LiSnAs in R-3m by r2SCAN => a-axis length 4.214 Å, c lattice constant 26.02 Å
palmierite-type Ba₃Nb₂O₈, Ir dopant on a Nb site, 1 out of 4 by optPBE-vdW (remark: doubtful) => calculated largest spacing between adjacent energy levels near the Fermi level 1.932 eV
Nb₄AlB in P4/mcc, neutral Nb monovacancy, cell size N_atoms = 24 by r2SCAN => maximum host-atom displacement Δr_max 0.273 Å
HgZn₃S₂Se₂ in P3m1, neutral S monovacancy (site 2 of 4), cell size N_atoms = 48 by PBEsol => calculated largest spacing between adjacent energy levels near the Fermi level 0.211 eV, calculated energy gap between occupied and unoccupied states 0.211 eV
RhPd₂Cu₅ (100) in I4/mmm, film 7.6 angstroms in thickness by r2SCAN (remark: doubtful) => N(E) within ~0.2 eV of EF 0.838 states/eV per atom
FePt₂Ni in P4/mmm, Ir dopant on a Ni site, 1 out of 8 by PET-OMat-S (machine-learned potential) => substitutional energy 0.48 eV
In₃Ga₄P₂As₅ in Cm by LDA (remark: doubtful: it includes the strain energy of another functional's geometry) => ΔEf -0.26 eV per atom
NbAu₄ in I4/m by SevenNet-l3i5 (machine-learned potential) => shear modulus (VRH average) 15.26 GPa, modulus of elasticity (Hill average) 44.27 GPa, C11 177.8 GPa, C12 132.7 GPa, C13 137.6 GPa, C33 173.4 GPa
MoIr3O8 in R-3, Cl substituting for O (next to 3 Ir), 1 in 16 by PBEsol => substitutional energy 2.85 eV
YbNi₂Ge₂ (100) in I4/mmm, film 4.0 angstroms in thickness by HSE06 => calculated bandgap 0.00 eV; vs experiment: bulk YbNi2Ge2 (I4/mmm): band gap = 0 eV (a metal, no gap)
Hf₂Zr₂VN₅ (100) in C2/m, film 13.7 angstroms in thickness by PBEsol+DMFT => largest lasting magnetic moment of any d shell in the paramagnetic regime 1.943 Bohr magnetons, maximum short-time (τ = 0) d-shell moment 2.420 Bohr magnetons
Au₅Cu (110) in P4/mmm, film 4.0 angstroms in thickness by HISS (remark: doubtful) => electron work function 5.20 eV
Bi₄SeS₂Te₃ in Pm by r2SCAN50 (remark: doubtful: it includes the strain energy of another functional's geometry) => energy relative to the composition-weighted average of Bi₄Se₃Te₃ and Bi₄S₃Te₃ in their R3m forms 0.322 meV/atom
TiMnO₄ in P2₁/c, N dopant on an O site (next to 1 Mn and 2 Ti), 1 out of 24 by r2SCAN => substitutional energy 4.42 eV
Cr₂MoVO₆ in R3, neutral vanadium antisite on the Cr site (site 1 of 2), vs. pure elements, 40 atoms/cell by PBEsol => defect formation energy -0.75 eV
WMoSSe3 in P2/m by HSE06+D3 => calculated bandgap 1.42 eV
Hf3Si2 in P4/mbm, (100) surface, 14.0 Å film by HSE06 => calculated bandgap 0.00 eV
Sb₃AsSe₈ in Cm by LDA => conduction-band effective mass 0.28 m_0
Zr₂TiPd₅ in I4/mmm by HSE06 (remark: doubtful: it includes the strain energy of another functional's geometry) => energy relative to the composition-weighted average of Ti₃Pd₅ and Zr₃Pd₅ in their P4/mmm forms 5.649 meV/atom
MgZr₉In₂ in P4/mmm, Ca dopant on a Mg site, 1 out of 4 by PBEsol => N(E) within ~0.4 eV of EF 0.992 states/eV per atom
Mo₅RuAgAl in Pmm2 by vdW-DF3-opt2 (remark: doubtful: the average over energy may be far from the value at the Fermi level itself, and can even change the other way) => N(E) within ~0.4 eV of EF 0.635 states/eV per atom
La₂Y₂Sc₂O₉ in Cm, neutral O monovacancy (site 6 of 9), cell size N_atoms = 30 by HSE06 => calculated largest spacing between adjacent energy levels near the Fermi level 3.230 eV, calculated energy gap between occupied and unoccupied states 1.837 eV
Ag₂PdSn (11-20) in P-6m2, film 7.5 angstroms in thickness by r2SCAN+SOC (remark: doubtful) => N(E) within ~0.2 eV of EF 0.449 states/eV per atom
Sr₂AgGeSi₂ in Fmmm by r2SCAN => a-axis length 8.538 Å, cell length b 9.283 Å, c lattice constant 14.74 Å
TaTi₂SiC₄ in P3m1 by AM05 => N(E) within ~0.2 eV of EF 0.288 states/eV per atom
GaAl6P4As3 in Imm2, neutral Ga-on-P antisite (site 2 of 2), 28-atom cell, from the pure elements by r2SCAN => defect formation energy 3.76 eV
Zr2InAl in P4/mmm, (110) surface, 8.6 Å film by TASK (remark: doubtful: the run may have ended in a false, metastable or unconverged electronic or spin state) => electron work function 3.46 eV
MnFe₅Al₆ (010) in Cmmm, film 6.1 angstroms in thickness by PBEsol => E_surf 2.34 J m-2
Cr₂PdTe₆, neutral Cr monovacancy in a sheet, vs. pure elements, 36 atoms/cell by PET-OMat-S (machine-learned potential) => defect formation energy 1.80 eV
MgPtO₃ in R3c by PBEsol => ΔEf -1.50 eV per atom
U₂PtC₂ (110) in I4/mmm, film 9.8 angstroms in thickness by PBEsol => net magnetic moment μ 0.58 μ_B/atom
rock-salt CaO, Ir dopant on a Ca site, 1 out of 16 by SCAN => total spin moment ms of the cell 1 Bohr magnetons, max. atomic spin moment ms 0.760 Bohr magnetons